Calculated properties

La2Pd2Au3 (space group C2/m) (+1.5% biaxial strain parallel to (010)) was studied in PET-OMAD-S (machine-learned potential), where its volume equals 21 Å³ per atom. Within PET-OMAD-S (machine-learned potential), TeO3 (space group R-3c) (-2.4% uniaxial strain along [0001]) is found to have a volume of 12 Å³ per atom. In experiments on unstrained TeO3 (R-3c), the volume is 11.27 Å³/atom (diffraction). HfSiC2 (space group P63mc) was studied in PET-OMAD-S (machine-learned potential) (remark: without LO-TO splitting), where its highest zone-center phonon frequency equals 833 cm⁻¹. TiTa2Mo (space group P4/mmm) was studied in PET-OMat-S (machine-learned potential), where its volume equals 17 Å³ per atom. Within AM05, ordered Ta0.5Nb0.5N (space group Imm2) (remark: doubtful: it includes the strain energy of another functional's geometry) is found to have a formation energy of -1.5 eV per atom. ordered Ba1.5Sr0.5ZnO3 (space group C2) was studied in r2SCAN, where its volume equals 17 Å³ per atom. Within r2SCAN, Mg2ScSbN4 (space group Pmn21) is found to have a mean electron effective mass of 0.47 electron masses. Within PBE0, Mg2CuInS4 (space group I-42m) is found to have a calculated band gap of 3.2 eV. BiSb3S2Se2Te2 (space group Pm) (-3.6% axial strain along [100] at fixed cross-section) was studied in r2SCAN+D3(BJ), where its calculated band gap equals 0.4 eV. Nb6MoMn (space group Fmmm) was studied in PBEsol, where its volume equals 16 Å³ per atom. Within BEEF-vdW, BaCd4GeSi2 (space group P4/mmm) is found to have a density of states within about 0.2 eV of the Fermi level of 0.279 states/eV per atom. Within PBEsol, Na2CuSbS4 (space group Pmm2) (remark: doubtful: it relaxed to a cell whose proportions differ from the given one's by over 8%) is found to have a volume of 25 Å³ per atom. MgZrN2 (space group I41/amd) was studied in HSE06, where its mean electron effective mass equals 0.27 electron masses. HfZrCN (space group P4mm) was studied in PBEsol, where its refractive index at 589 nm equals 1.701, its refractive index at 193 nm equals 2.181 and its extinction coefficient at 193 nm equals 1.751. Within HSE06, Ca2MgZnN (space group P4/mmm) is found to have a formation energy of -0.4 eV per atom. Within SevenNet-l3i5 (machine-learned potential), Ba6SiGeO2 (space group P4/mmm) is found to have a lowest optical phonon at the zone centre (negative if imaginary) of 24.78 cm⁻¹. Lu2GeBr2 (space group P-3m1) was studied in MS0 (remark: doubtful: it includes the strain energy of another functional's geometry), where its formation energy equals -1.5 eV per atom. Within HSE06, ordered MgZr0.5Ti0.5O3 (space group R3) (+2% biaxial strain parallel to (11-20)) is found to have a calculated smallest direct gap of 5.345 eV and a median energy of the optical transitions of 9.102 eV. La2FeIr4Sn3 (space group P-4m2) was studied in PET-OMat-S (machine-learned potential), where its volume equals 21 Å³ per atom. Within r2SCAN, PbZn2SSe2 (space group P3m1) (remark: doubtful: it includes the strain energy of another functional's geometry) is found to have a formation energy of -0.6 eV per atom. Within HSE06, Rh4Sb4SeS3 (space group R3) (+3% biaxial strain in the (0001) plane, other dimensions held) is found to have a calculated smallest direct gap of 1.730 eV, a hole mass (harmonic mean over directions) of 0.352 m_e, an energy relative to the unstrained cell of 30.28 meV/atom and a mean in-plane stress, positive in tension of 8.296 GPa. Within SevenNet-l3i5 (machine-learned potential), MgB2Se4 (space group I4/m) (on the lattice of MgB2S4) is found to have a shear modulus (Hill average) of 22.96 GPa, a Young's modulus (Hill average) of 62.15 GPa, an elastic constant C11 of 79.26 GPa, an elastic constant C12 of 56.28 GPa, an elastic constant C13 of 59.64 GPa and an elastic constant C33 of 156.9 GPa. Ga (space group R-3m) (-1.5% biaxial strain parallel to (0001)) was studied in r2SCAN, where its density of states within about 0.4 eV of the Fermi level equals 0.205 states/eV per atom and its mean in-plane stress, positive in tension equals -1.914 GPa. Within rSCAN, PdCu (space group R-3m) (under 9 GPa) is found to have a density of states within about 0.2 eV of the Fermi level of 0.424 states/eV per atom and a mean Fermi velocity of 6.836 10⁵ m/s. Hf3GeO (space group Cmcm) was studied in r2SCAN (remark: doubtful: two programs disagree under PBEsol), where its extinction coefficient at 589 nm equals 2.790 and its extinction coefficient at 193 nm equals 1.836. Within PBEsol, Ba2Al2O5 (space group P4/mmm) (under 20 GPa) is found to have a volume of 12 Å³ per atom. Within HSE06+D3, C7H4BrNS (space group P21) (under 3 GPa) is found to have a volume of 11 Å³ per atom. Within PBEsol, CuCo2Ni (space group I-4m2) (remark: without LO-TO splitting) is found to have a highest zone-center phonon frequency of 281 cm⁻¹. Within PBEsol, Ni2TeSe6 (space group P-31m) is found to have a bulk modulus of 72 GPa. Within r2SCAN, Au2Ag2Ga (space group P4/mbm) (-1% strain applied along the [110] axis) is found to have a reflectance at 589 nm of 81.44 %, a refractive index at 589 nm of 0.919, an extinction coefficient at 589 nm of 4.015, a refractive index at 193 nm of 1.149 and an extinction coefficient at 193 nm of 1.398. Within PBEsol+DMFT, CoAg2CuSn4 (space group P3m1) is found to have a largest lasting moment of a d shell in the paramagnet of 0.204 μB, a largest instantaneous moment of a d shell of 1.389 μB and a mass enhancement of the quasiparticles of 1.202. Ba3MoO6 (space group C2/m) was studied in SCAN0, where its calculated smallest direct gap equals 4.812 eV.